crystal	symmetry	system	theory	remark	result	expt.
A15 PtV3	-	-	r2SCAN	-	incompressibility 212 GPa	-
NaHfS2	P63/mmc	-	r2SCAN	-	incompressibility 67 GPa	-
CaLaInSnO6	Pc	(100) surface	r2SCAN	-	surface formation energy 1.36 J/m^2	-
MoW3Ta3LaS14	P63/m, No. 176	-	HSE06	-	computed electronic band gap 1.53 eV	-
(001) AlSi2As surface	I-42d, No. 122	-	r2SCAN	-	surface formation energy 0.79 J/m^2	-
FeIrB2O6	R-3, No. 148	-	r2SCAN+U	-	mass density 6.64 g/cm³; energy above the convex hull of competing phases 56 meV atom⁻¹	-
Rh4Pd2Be5	I4mm	(001) surface	RPBE	-	ΔE_ads of undissociated N2 at the RPBE level -0.52 eV	-
Cs2HgSe	Fm-3m	-	r2SCAN+rVV10	with spin-orbit coupling	energy above the convex hull of competing phases 55 meV atom⁻¹	-
(10-14) NdKS2 surface	R-3m, No. 166	-	r2SCAN+rVV10	4f levels left out	ionization potential 4.95 eV	-
Ca3Li4Si2N6	C2/m, No. 12	-	an estimate of Ce³⁺'s light (r2SCAN+U ΔSCF and a learned potential's force constants, scaled to measurement)	-	est. Ce(III) 5d-to-4f transition energy in emission 2.08 eV	-
Ca5O4Te	P21/m, No. 11	-	r2SCAN	-	incompressibility 63 GPa	-
VLiO2	Cm, No. 8	-	HSE06	-	computed Eg^dir 2.67 eV	-
Cu2MgGeO4	P2/m	-	HSE06	-	computed Eg^dir 2.57 eV; computed fundamental gap including spin–orbit effects 2.45 eV; mass density 5.47 g/cm³; energy above the convex hull of competing phases 18 meV atom⁻¹	-
BiAsO3	Pna21, No. 33	As-site Ge (Ge_As)	the study of a defect (r2SCAN, against HSE06's band edges)	-	dopant formation energy ΔEf at EF = E_VBM + Eg/2 1.78 eV	-
Al16Ir19Si26	I4/mmm, No. 139	neutral Ir monovacancy (V_Ir)	r2SCAN	-	change in total cell magnetization due to one vacancy 0.00 Bohr magnetons	-
TiCaSrO4	Pbcm, No. 57	-	r2SCAN	-	mass density 4.38 g/cm³; energy above the convex hull of competing phases 39 meV atom⁻¹; E_coh 6.18 eV/atom	-
Ti17N18	P3m1	-	r2SCAN+rVV10	-	volume per atom 9.5 Å^3/atom	-
BeKN	Cmce, No. 64	-	r2SCAN	-	net magnetic moment μ 0.00 μ_B/atom	-
WNaO3	Pm-3m, No. 221	-	r2SCAN	-	volume per atom 11.7 Å^3/atom	volume = 11.41 Å³/atom (diffraction)
Cu5Th	F-43m, No. 216	-	r2SCAN	-	mass density 10.17 g/cm³; E_coh 4.37 eV/atom; total DOS at the Fermi energy 0.505 per eV per atom	-
IrTa3	Pm-3n, No. 223	-	PBEsol	-	incompressibility 263 GPa	-
(210) Bi2ThCa surface	P4/mmm, No. 123	-	r2SCAN	-	surface formation energy 0.66 J/m^2	-
TaCu2AgSe4	P-42m, No. 111	-	r2SCAN	-	incompressibility 43 GPa	-
Ni9O14	P-1, No. 2	-	r2SCAN+U	-	elastic shear modulus 72 GPa; E 183 GPa	-